Calculated properties

When ZnPbAs2 (R3m) is calculated with DFT (r2SCAN), the ρ_calc is 6.598 g/cm³, the avg. NN distance rNN is 2.545 Å, the lattice parameter along the a axis is 4.216 Å, the cell length c is 20.72 Å and the ⟨d⟩ from the Pb site to its 4 NNs is 2.724 Å.

When Fe5SiAs (P4/mmm) is calculated with DFT-PBEsol, the ρ_calc is 7.631 g/cm³, the avg. NN distance rNN is 2.381 Å, the lattice parameter along the a axis is 3.699 Å, the cell length c is 6.079 Å and the average distance from the Fe site to its first coordination shell is 2.488 Å.

When Ga3BP4 (Cm) is calculated with DFT (r2SCAN), the ρ_calc is 3.982 g/cm³, the avg. NN distance rNN is 2.176 Å, the lattice parameter along the a axis is 13.71 Å, the b is 3.672 Å, the cell length c is 6.402 Å and the β (conventional cell) is 117.2 °.

We ran DFT (r2SCAN) on AuSn (I4/mmm) and found that its ρ_calc is 11.28 g/cm³, its avg. NN distance rNN is 2.801 Å, its lattice parameter along the a axis is 4.006 Å, its cell length c is 11.58 Å and its ⟨d⟩ from the Sn site to its 6 NNs is 2.888 Å. Experiment gives AuSn (NiAs type, P63/mmc) a density of 11.6 g/cm³.

When rhombohedral phosphorus is calculated with DFT-PBEsol, the ρ_calc is 3.406 g/cm³, the avg. NN distance rNN is 2.308 Å, the lattice parameter along the a axis is 3.441 Å, the cell length c is 8.838 Å and the ⟨d⟩ from the P site to its 6 NNs is 2.485 Å. In the lab, P (cubic P4, I-43m) shows a density of 1820 kg/m³ (298 K).

We ran DFT-PBEsol on Ag2SrO2 (C2/c) and found that its ρ_calc is 6.719 g/cm³, its avg. NN distance rNN is 2.130 Å and its β (conventional cell) is 126.9 °.

When W3Zn2CdAl6 (Fmmm) is calculated with DFT (r2SCAN), the ρ_calc is 8.738 g/cm³, the avg. NN distance rNN is 2.669 Å, the lattice parameter along the a axis is 5.415 Å, the b is 8.279 Å, the cell length c is 16.22 Å and the average distance d_avg from Zn to the 12 nearest atoms is 2.770 Å.

We ran DFT (r2SCAN) on SnPtS4 (Imma) and found that its ρ_calc is 5.501 g/cm³, its avg. NN distance rNN is 2.426 Å, its lattice parameter along the a axis is 7.146 Å, its b is 7.352 Å, its cell length c is 10.16 Å and its ⟨d⟩ from the S site to its 3 NNs is 2.484 Å.

We ran DFT (r2SCAN) on Pd3AuZn4 (P4/mmm) and found that its ρ_calc is 11.24 g/cm³, its avg. NN distance rNN is 2.651 Å, its lattice parameter along the a axis is 2.916 Å, its cell length c is 13.52 Å and its ⟨d⟩ from the Pd site to its 12 NNs is 2.729 Å.

When Ti3InN2 (P63/mmc) is calculated with DFT (r2SCAN), the ρ_calc is 6.256 g/cm³, the avg. NN distance rNN is 2.230 Å, the lattice parameter along the a axis is 3.052 Å, the cell length c is 18.85 Å and the ⟨d⟩ from the In site to its 12 NNs is 3.015 Å.

When PdAuAgIn2 (P3m1) is calculated with DFT (r2SCAN), the ρ_calc is 10.53 g/cm³, the avg. NN distance rNN is 2.774 Å, the lattice parameter along the a axis is 4.555 Å, the cell length c is 5.628 Å and the ⟨d⟩ from the Pd site to its 11 NNs is 2.909 Å.

We ran hybrid DFT (HSE06) on K6OSI2 (Fm-3m) and found that its ρ_calc is 2.471 g/cm³, its avg. NN distance rNN is 2.944 Å, its lattice parameter along the a axis is 11.30 Å and its average distance from the K site to its first coordination shell is 2.632 Å.

We ran r2SCAN+D3(BJ) on WRe2S5Te (P3m1) and found that its ρ_calc is 8.274 g/cm³, its avg. NN distance rNN is 2.430 Å, its lattice parameter along the a axis is 3.218 Å, its cell length c is 18.89 Å and its average distance from the Re site to its first coordination shell is 2.371 Å.

We ran DFT (r2SCAN) on Cd4S3Te (Cmmm) and found that its ρ_calc is 6.287 g/cm³, its avg. NN distance rNN is 2.766 Å, its lattice parameter along the a axis is 7.973 Å, its b is 11.25 Å, its cell length c is 3.966 Å and its ⟨d⟩ from the Cd site to its 6 NNs is 2.813 Å.

When famatinite Cu3SbS4 is calculated with DFT (r2SCAN), the ρ_calc is 4.723 g/cm³, the avg. NN distance rNN is 2.307 Å, the lattice parameter along the a axis is 5.371 Å, the cell length c is 10.74 Å and the ⟨d⟩ from the S site to its 4 NNs is 2.328 Å. Measurements on it find a density of 4.52 g/cm³ (famatinite) and a = 5.38 Å (X-ray powder photographs).

When silver tellurate (Ag2TeO4) (Fddd) is calculated with DFT-PBEsol, the ρ_calc is 6.272 g/cm³, the avg. NN distance rNN is 1.962 Å, the lattice parameter along the a axis is 6.244 Å, the b is 10.89 Å, the cell length c is 12.69 Å and the ⟨d⟩ from the Te site to its 4 NNs is 1.855 Å.

We ran DFT-PBEsol on MgAgSn (P63/mmc) and found that its ρ_calc is 6.658 g/cm³, its avg. NN distance rNN is 2.892 Å, its lattice parameter along the a axis is 4.809 Å, its cell length c is 6.249 Å and its ⟨d⟩ from the Mg site to its 12 NNs is 3.176 Å.

We ran DFT-PBEsol on Hf2TaNbC4 (Pmm2) and found that its ρ_calc is 12.20 g/cm³, its avg. NN distance rNN is 2.240 Å, its lattice parameter along the a axis is 3.190 Å, its b is 4.528 Å, its cell length c is 6.395 Å and its ⟨d⟩ from the Hf site to its 6 NNs is 2.277 Å.

We ran DFT-PBEsol on In3AlSb2Te6 (C2/m) and found that its ρ_calc is 6.447 g/cm³, its avg. NN distance rNN is 2.977 Å, its lattice parameter along the a axis is 7.502 Å, its b is 13.04 Å, its cell length c is 7.698 Å and its β (conventional cell) is 109.2 °.

When In2Ga2STe2Se (Pm) is calculated with r2SCAN+D3(BJ), the ρ_calc is 5.192 g/cm³, the avg. NN distance rNN is 2.521 Å, the lattice parameter along the a axis is 6.896 Å, the b is 3.992 Å, the cell length c is 8.949 Å and the β (conventional cell) is 107.3 °.

When LaGe2TaO8 (I-4m2) is calculated with DFT (r2SCAN), the ρ_calc is 6.481 g/cm³, the avg. NN distance rNN is 1.838 Å, the lattice parameter along the a axis is 6.986 Å, the cell length c is 6.228 Å and the ⟨d⟩ from the La site to its 8 NNs is 2.418 Å.

We ran DFT (r2SCAN) on iron telluride (FeTe) (Fm-3m) (remark: not the ground state) and found that its ρ_calc is 6.936 g/cm³, its avg. NN distance rNN is 2.800 Å, its lattice parameter along the a axis is 5.601 Å and its ⟨d⟩ from the Fe site to its 6 NNs is 2.800 Å. As measured, FeTe (P4/nmm) has a density of 6.8 g/cm³.

We ran DFT (r2SCAN) on MgTiAuZn (F-43m) and found that its ρ_calc is 8.429 g/cm³, its avg. NN distance rNN is 2.776 Å, its lattice parameter along the a axis is 6.412 Å and its ⟨d⟩ from the Ti site to its 8 NNs is 2.776 Å.

When L12 Pt3Sn is calculated with DFT (r2SCAN), the ρ_calc is 17.92 g/cm³, the avg. NN distance rNN is 2.846 Å, the lattice parameter along the a axis is 4.025 Å and the ⟨d⟩ from the Sn site to its 12 NNs is 2.846 Å. Experimentally, Pt3Sn (Pm-3m) has a = 4.01 Å (L1_2, 298 K).